Zr<sub>4</sub>C<sub>3</sub> (R-3m) / PBE+D3(BJ) / V/N 14.6 A^3/atom
AgCu<sub>2</sub>Ga (F-43m) / GGA-PBEsol (remark: without LO-TO splitting) / highest Γ-point phonon frequency 191 cm-1
In<sub>6</sub>WO<sub>12</sub> (R-3) / GLLB-SC / calculated bandgap energy 4.13 eV
CdI2-type hafnium(IV) selenide, biaxial ε<sub>∥</sub> = -1.6%, (0001) plane / PBE+D3(BJ) / lattice parameter along the a axis 3.656 Å / cell length c 6.114 Å / calculated density 7.894 g/cm^3 / mean nearest-neighbour distance 2.654 Å / minimum distance from Hf to its nearest neighbors 2.654 Å / maximum first-shell Hf–neighbour separation r<sub>max</sub> 2.654 Å; vs experiment: unstrained HfSe2 (P-3m1): a = 3.75, c = 6.16 Å (X-ray diffraction), density = 7.46 g/cm³
PbGeMoO<sub>6</sub> (P312) / rVV10 / formation energy per atom -1.83 eV/atom
CuSn3O4, sheet, +6% uniaxial strain in its plane, at right angles to a shortest lattice vector, other dimensions held / GGA-PBEsol / calculated bandgap energy 0.00 eV
titanium(IV) oxide (TiO<sub>2</sub>) (Fd-3m) / GGA-PBEsol (remark: doubtful) / orientationally averaged effective hole mass (harmonic average) 1.281 mₑ; vs experiment: TiO2 (anatase, I41/amd): hole mass = 0.8 m_e (298 K)
orthorhombic silicon(IV) sulfide / PET-MAD-S 1.6+D3(BJ) (machine-learned potential) (remark: without LO-TO splitting) / highest Γ-point phonon frequency 626 cm-1; vs experiment: highest zone-centre phonon = 630 cm⁻¹ (bulk chain structure of edge-sharing tetrahedra, Raman)
KLaHfNbO<sub>6</sub> (F-43m), P = 1.5 GPa / GGA-PBEsol / V/N 13.2 A^3/atom
TiSnS3Se (P3m1) / PET-OMat-S+D3(BJ) (machine-learned potential) / V/N 21.3 A^3/atom
TiWN (Cm) / r²SCAN / density of states within about 0.2 eV of the Fermi energy 0.337 states/eV per atom
HfWTi<sub>2</sub>O<sub>8</sub> (Imm2) / WC (remark: doubtful: it includes the strain energy of another functional's geometry) / formation energy per atom -2.85 eV/atom
InGa3TeSe3 (P3m1), +2% biaxial strain in the (0001) plane / PET-OMat-S+D3(BJ) (machine-learned potential) / V/N 27.6 A^3/atom
HfZr3O8 (C222), +3% biaxial strain in the (100) plane, other dimensions held / GGA-PBE / energy difference ΔE with respect to the unstrained lattice 28.12 meV/atom / average in-plane stress (tensile positive) 9.759 GPa
TaTe2, sheet / GGA-PBE / work function 4.88 eV
Ga4Al3As7 (Cm), +2.4% biaxial strain in the (100) plane / MACE-MPA-0 (machine-learned potential) / energy difference ΔE with respect to the unstrained lattice 11.73 meV/atom / average in-plane stress (tensile positive) 3.191 GPa
ordered Sc<sub>0.5</sub>In<sub>0.5</sub>N (R-3m), ε<sub>biax</sub> = -3.6% in the (0001) plane, all other strains zero / PET-OMat-S (machine-learned potential) / energy difference ΔE with respect to the unstrained lattice 47.87 meV/atom / average in-plane stress (tensile positive) -18.86 GPa
MgCdZn<sub>2</sub>Se<sub>4</sub> (Amm2) / GGA-PBE / orientationally averaged effective hole mass (harmonic average) 0.368 mₑ
ordered As<sub>2</sub>S<sub>1.5</sub>Se<sub>1.5</sub> (Cm), ε<sub>biax</sub> = -2.25% in the (100) plane, all other strains zero / MACE-MPA-0+D3(BJ) (machine-learned potential) / energy difference ΔE with respect to the unstrained lattice 5.904 meV/atom / average in-plane stress (tensile positive) -1.900 GPa
Ca2TaHfO6 (P4/mmm), at 2.5 GPa / LDA / lattice parameter along the a axis 5.625 Å / cell length c 3.978 Å / calculated density 7.066 g/cm^3 / mean nearest-neighbour distance 2.141 Å / average of the 6 shortest interatomic distances from the Hf site 2.006 Å
Ba2YBiO6 (P4/mmm) / GGA-PBEsol / lattice parameter along the a axis 6.046 Å / cell length c 4.341 Å / calculated density 6.995 g/cm^3 / mean nearest-neighbour distance 2.288 Å
ordered Sn<sub>0.875</sub>Si<sub>0.125</sub> (P3m1), ε<sub>biax</sub> = +1.5% in the (0001) plane, all other strains zero / SCAN / energy difference ΔE with respect to the unstrained lattice 4.932 meV/atom / average in-plane stress (tensile positive) 1.544 GPa
Ta<sub>2</sub>Mo<sub>2</sub>Co<sub>11</sub>Ni (Amm2) / GGA-PBE / net magnetic moment μ 0.16 μ_B/atom
C, sheet, +4% uniaxial strain in its plane, at right angles to a shortest lattice vector, other dimensions held / GFN1-xTB (tight binding) / lowest Γ-point phonon frequency excluding acoustic modes (imaginary reported as negative) 785.7 cm-1